Simulation summary

Ce5Ga2Ge (space group I4/mcm); DFT (r2SCAN) (remark: the magnetic order is undecided); total magnetic moment per atom: 0.91 μB/atom
AlAs; DD-RSH-CAM with spin-orbit coupling; calculated energy gap: 2.14 eV [expt.: band gap 2.23 eV (4 K)]
RbCOF3(102) surface (space group P21/c); r2SCAN+rVV10; surface energy per unit area: 0.21 J/m^2
ZnBeTe2 (space group P-4m2); Boltzmann equation in r2SCAN; ratio of coherence conductivity κc to total lattice thermal conductivity κL at 300 K (BTE with the r2SCAN functional): 0.20 %; ratio of the largest to the smallest principal lattice thermal conductivity at 300 K calculated with r2SCAN: 1.2; lowest directional κL at 300 K (r2SCAN): 17.66 W/m-K; mean fractional phonon linewidth ⟨Γ/ω⟩ at T = 300 K from r²SCAN: 0.5 %; mean κ_lat at T = 300 K obtained by solving the phonon Boltzmann equation with r2SCAN force constants: 20.06 W/m-K
spinel Ni2GeO4, gap: own, wavelength: 413, thickness: 200; r2SCAN+U with independent particles and r2SCAN+U's gap; absorption coefficient at 413 nm: 0.02 per μm; photovoltaic efficiency limit for an absorber thickness of 200 nm: 0.4 %; high-frequency dielectric constant ε∞ in the independent-particle approximation: 4.30; Abbe number: 20.5
CuCrO2 (space group P63/mmc), gap: G0W0, wavelength: 193, period: 100, width: 30, height: 150; Meep, on r2SCAN+U with the gap of VASP's G0W0 from r2SCAN; polarization extinction ratio (PER) of the wire grid at 193 nm: 30.6 dB; TM transmittance of the wire-grid polarizer at 193 nm: 28 %
ordered Cd0.75Zn0.25O(100) surface (space group Cmmm); DFT (r2SCAN); surface energy per unit area: 0.79 J/m^2
SiTeS (space group P-1), temperature: 600, bands: hse06, carriers: electrons, doping: 19; strained cells' levels (r2SCAN, without spin-orbit coupling); electron deformation potential: 0.4 eV
NaNbS2 (space group P63/mmc); r2SCAN+rVV10; V/N: 17.7 Å³/atom [expt.: volume 17.81 Å³/atom (diffraction)]
La3SbN2 (space group Cmcm); hybrid DFT (HSE06); calculated minimum direct energy gap: 1.48 eV
CuCd2GaTe4 (space group I-4), temperature: 300; Boltzmann equation in r2SCAN+rVV10; mean κ_lat at T = 300 K obtained by solving the phonon Boltzmann equation with r2SCAN force constants: 4.77 W/m-K; lattice thermal conductivity along the least conductive direction at 300 K (BTE, r2SCAN): 4.45 W/m-K; max-to-min anisotropy ratio of the phonon thermal conductivity at 300 K from r²SCAN BTE calculations: 1.11; mean relative phonon linewidth at 300 K (BTE, r2SCAN): 1.77 %; ratio of coherence conductivity κc to total lattice thermal conductivity κL at 300 K (BTE with the r2SCAN functional): 2.06 %
TaV4Tc3 (space group Im-3m); DFT (r2SCAN); bulk modulus K: 253 GPa
In4BiSb3 (space group P-43m); r2SCAN+rVV10; V/N: 35.4 Å³/atom
ZrMnSi2 (space group Immm), (001) surface; DFT (r2SCAN); surface energy per unit area: 1.98 J/m^2
La5Au2 (space group C2/c), (312) surface; DFT (r2SCAN) (remark: perhaps lowered by a distortion); surface energy per unit area: 0.84 J/m^2
NaY2RuO6 (space group P21/c); DFT (r2SCAN); V/N: 12.1 Å³/atom
Al5As3Se3 (space group Pmm2); hybrid DFT (HSE06); calculated minimum direct energy gap: 2.07 eV
SrPrCuSe3(012) surface (space group Pnma); r2SCAN+rVV10; surface energy per unit area: 0.73 J/m^2
Sc6MgRu5 (space group Immm); anisotropic Eliashberg theory in r2SCAN; superconducting transition temperature from anisotropic Eliashberg theory in r2SCAN, including any correction for spin-orbit coupling: 0.0 K
Sc2Pd3Ga(0001) surface (space group P-3m1); DFT (r2SCAN); surface energy per unit area: 1.41 J/m^2
Mo2Te3Se (space group P3m1); a photodiode's simulation (drift-diffusion, with HSE06's gap and carriers and r2SCAN+rVV10's spectrum); photodiode 3 dB bandwidth: 12.56 GHz; bandwidth-efficiency product (BEP): 12.51 GHz; saturation photocurrent density: 1010.7 A/cm²; QE at 850 nm: 100 %
Bi2Ga4O9 (space group Pbam), gap: own, wavelength: 580, thickness: 500; r2SCAN with independent particles and r2SCANh's gap, at long wavelengths; n(0) (IPA): 2.023; independent-particle birefringence Δn in the long-wavelength limit: 0.029 [expt.: refractive index 2.113 (at 580 nm, middle principal value, prism method)]
MgFeC2 (space group Amm2); DFT-PBEsol (remark: the magnetic order is undecided); total magnetic moment per atom: 0.00 μB/atom
Zn3In2Te6 (space group C2), temperature: 300; Boltzmann equation in r2SCAN+U; average lattice thermal conductivity at 300 K (r2SCAN+U): 3.70 W/m-K; κ_lat along the lowest-conductivity axis (T = 300 K, BTE, r²SCAN+U): 3.56 W/m-K; ratio of κph along the most conductive direction to that along the least conductive (300 K, Boltzmann equation, r²SCAN+U): 1.12; mean fractional linewidth ⟨Γ/ω⟩ at T = 300 K from the r2SCAN+U phonon Boltzmann equation: 1.18 %; relative contribution of phonon coherences to the lattice thermal conductivity at 300 K (BTE, r2SCAN+U): 1.76 %